DFT results

Within v2-sregTM, AlLa2NY in P4/mmm, tetragonal is found to have a near-Fermi-level density of states (DOS, window half-width ≈ 0.4 eV) of 0.522 states/eV per atom. B8BaCaNb2 in Immm, orthorhombic was studied in DFT (PBEsol), where its near-Fermi-level density of states (DOS, window half-width ≈ 0.4 eV) equals 0.271 states/eV per atom. W2Re2TeSSe6 in Pm was studied in hybrid DFT (HSE06), where its near-Fermi-level density of states (DOS, window half-width ≈ 0.4 eV) equals 0.304 states/eV per atom. Within DFT (r2SCAN), TaV2N3 in P63mc is found to have a near-Fermi-level density of states (DOS, window half-width ≈ 0.4 eV) of 0.522 states/eV per atom. Within N12, Al6Cu2Pt3Rh in I4mm, tetragonal ((001)-plane biaxial strain: +1%) is found to have a near-Fermi-level density of states (DOS, window half-width ≈ 0.4 eV) of 0.351 states/eV per atom, an energy relative to the unstrained structure of 0.880 meV per atom and an average in-plane normal stress (+ tensile, − compressive) of 1.639 GPa. Within DFT (r2SCAN), Mg2RhIn3 in R-3m is found to have a near-Fermi-level density of states (DOS, window half-width ≈ 0.4 eV) of 0.353 states/eV per atom and a highest phonon frequency at q = 0 for the cell used in the calculation of 252.9 cm-1. Within DFT (r2SCAN), Pb3Ge4 in R-3m is found to have a near-Fermi-level density of states (DOS, window half-width ≈ 0.4 eV) of 0.154 states/eV per atom. Within hybrid DFT (HSE06), HfNi2Sc in Cmmm, orthorhombic is found to have a near-Fermi-level density of states (DOS, window half-width ≈ 0.4 eV) of 0.578 states/eV per atom. Ge3Hg4SiTe4 in P3m1, trigonal was studied in LDA (VWN) (remark: doubtful), where its near-Fermi-level density of states (DOS, window half-width ≈ 0.4 eV) equals 0.199 states/eV per atom. C6Hf2Ta3V in P-3m1, trigonal was studied in MS1, where its near-Fermi-level density of states (DOS, window half-width ≈ 0.4 eV) equals 0.308 states/eV per atom. Within TM, NbPt3Ru6Ta2 in C2/m, monoclinic (at p = 8 GPa) is found to have a near-Fermi-level density of states (DOS, window half-width ≈ 0.4 eV) of 0.686 states/eV per atom. Within LAK, Au2InY3 in P4/mmm, tetragonal is found to have a near-Fermi-level density of states (DOS, window half-width ≈ 0.4 eV) of 0.579 states/eV per atom. CuSiZr in P-6m2, hexagonal was studied in rev-vdW-DF2, where its near-Fermi-level density of states (DOS, window half-width ≈ 0.4 eV) equals 0.577 states/eV per atom. LiCa2Mg3Au6 in Cmmm was studied in hybrid DFT (HSE06), where its near-Fermi-level density of states (DOS, window half-width ≈ 0.4 eV) equals 0.298 states/eV per atom and its highest phonon frequency at q = 0 for the cell used in the calculation equals 270.6 cm-1. FeSe2TaTe in Pm, monoclinic was studied in HSE06+D3(BJ) (remark: not the ground state), where its near-Fermi-level density of states (DOS, window half-width ≈ 0.4 eV) equals 0.145 states/eV per atom, its spin polarisation near the Fermi level equals -31.30 %, its highest spin moment of any atom equals 3.140 μ_B and its energy relative to the composition-weighted average of FeTaTe3 and FeTaSe3 in their P21/m forms equals -1.703 meV per atom. AlGa2La3Y3Zn3 in Imm2, orthorhombic was studied in HISS+SOC, where its near-Fermi-level density of states (DOS, window half-width ≈ 0.4 eV) equals 0.535 states/eV per atom and its energy relative to the composition-weighted average of LaYZnAl and LaYZnGa in their F-43m forms equals -0.733 meV per atom. When RuAl (Pm-3m) is measured, the shear modulus is 106 GPa (polycrystal, experimental column of Table 8) and the Young's modulus is 267 GPa. Within DFT (r2SCAN), B2 ruthenium monoaluminide in Pm-3m, cubic is found to have a near-Fermi-level density of states (DOS, window half-width ≈ 0.4 eV) of 0.742 states/eV per atom, a polycrystalline shear modulus in the Voigt-Reuss-Hill approximation of 118.5 GPa, a Young's modulus (Voigt–Reuss–Hill average) of 301.9 GPa, an elastic constant C11 of 352.7 GPa, an elastic constant C12 of 158.5 GPa and an elastic constant C44 of 135.3 GPa. HfNbSe6Ti in R3, rhombohedral was studied in vdW-DF-cx, where its near-Fermi-level density of states (DOS, window half-width ≈ 0.4 eV) equals 0.463 states/eV per atom. Within r²SCAN+D3(BJ), S2Se2SnTi in P1, triclinic is found to have a near-Fermi-level density of states (DOS, window half-width ≈ 0.4 eV) of 0.202 states/eV per atom and a highest phonon frequency at q = 0 for the cell used in the calculation of 353.7 cm-1. ordered Ta5Mo0.5W0.5 in C2/m, monoclinic ((001)-plane biaxial strain: +0.75%) was studied in DFT (r2SCAN), where its near-Fermi-level density of states (DOS, window half-width ≈ 0.4 eV) equals 1.098 states/eV per atom, its energy relative to the unstrained structure equals 1.782 meV per atom and its average in-plane normal stress (+ tensile, − compressive) equals 1.956 GPa. Within DFT (r2SCAN), Al10TiW in P312, trigonal is found to have a near-Fermi-level density of states (DOS, window half-width ≈ 0.4 eV) of 0.472 states/eV per atom. Within DFT (r2SCAN), L12 TaCo3 in Pm-3m is found to have a near-Fermi-level density of states (DOS, window half-width ≈ 0.4 eV) of 0.811 states/eV per atom. Within DFT (r2SCAN), Ag4Cu4Ge in I4/mmm, tetragonal is found to have a near-Fermi-level density of states (DOS, window half-width ≈ 0.4 eV) of 0.271 states/eV per atom, a highest phonon frequency at q = 0 for the cell used in the calculation of 190.9 cm-1 and an energy relative to the composition-weighted average of Cu8Ge and Ag8Ge in their I4/mmm forms of 117.8 meV per atom. Within HSE03, Ag4CaHg2Sr5 in C2/m, monoclinic is found to have a near-Fermi-level density of states (DOS, window half-width ≈ 0.4 eV) of 0.700 states/eV per atom. TaNb2Si2 in P4/mbm was studied in MS2, where its near-Fermi-level density of states (DOS, window half-width ≈ 0.4 eV) equals 0.524 states/eV per atom. As3CuPb2 in Cc, monoclinic ((010)-plane biaxial strain: +3%) was studied in SG4, where its near-Fermi-level density of states (DOS, window half-width ≈ 0.4 eV) equals 0.300 states/eV per atom. Nb2TaW3 in P4/mmm, tetragonal was studied in WC, where its near-Fermi-level density of states (DOS, window half-width ≈ 0.4 eV) equals 0.742 states/eV per atom. AgPt3 in C2/m, monoclinic was studied in HSEsol, where its near-Fermi-level density of states (DOS, window half-width ≈ 0.4 eV) equals 0.711 states/eV per atom. Within vdW-DF-cx, Mo2Se5Te3Ti2 in P3m1, trigonal ((0001)-plane biaxial strain: +1%) is found to have a near-Fermi-level density of states (DOS, window half-width ≈ 0.4 eV) of 0.386 states/eV per atom, an energy relative to the unstrained structure of 1.719 meV per atom and an average in-plane normal stress (+ tensile, − compressive) of 1.437 GPa. Within hybrid DFT (HSE06), Ca4Zn in I4/mmm is found to have a near-Fermi-level density of states (DOS, window half-width ≈ 0.4 eV) of 0.771 states/eV per atom. RhAu3 in Pm-3m was studied in DFT (r2SCAN), where its near-Fermi-level density of states (DOS, window half-width ≈ 0.4 eV) equals 0.941 states/eV per atom, its polycrystalline shear modulus in the Voigt-Reuss-Hill approximation equals 22.48 GPa, its Young's modulus (Voigt–Reuss–Hill average) equals 64.70 GPa, its highest phonon frequency at q = 0 for the cell used in the calculation equals 172.1 cm-1, its mixing energy relative to Au and Rh in the Fm-3m structure equals 162.2 meV per atom and its VRH Poisson's ratio equals 0.439. Al2GaLa3Y3Zn3 in Imm2, orthorhombic was studied in DFT (PBEsol), where its near-Fermi-level density of states (DOS, window half-width ≈ 0.4 eV) equals 0.792 states/eV per atom, its polycrystalline shear modulus in the Voigt-Reuss-Hill approximation equals 33.77 GPa, its Young's modulus (Voigt–Reuss–Hill average) equals 85.28 GPa, its highest phonon frequency at q = 0 for the cell used in the calculation equals 234.5 cm-1, its energy relative to the composition-weighted average of LaYZnAl and LaYZnGa in their F-43m forms equals -0.971 meV per atom and its VRH Poisson's ratio equals 0.263.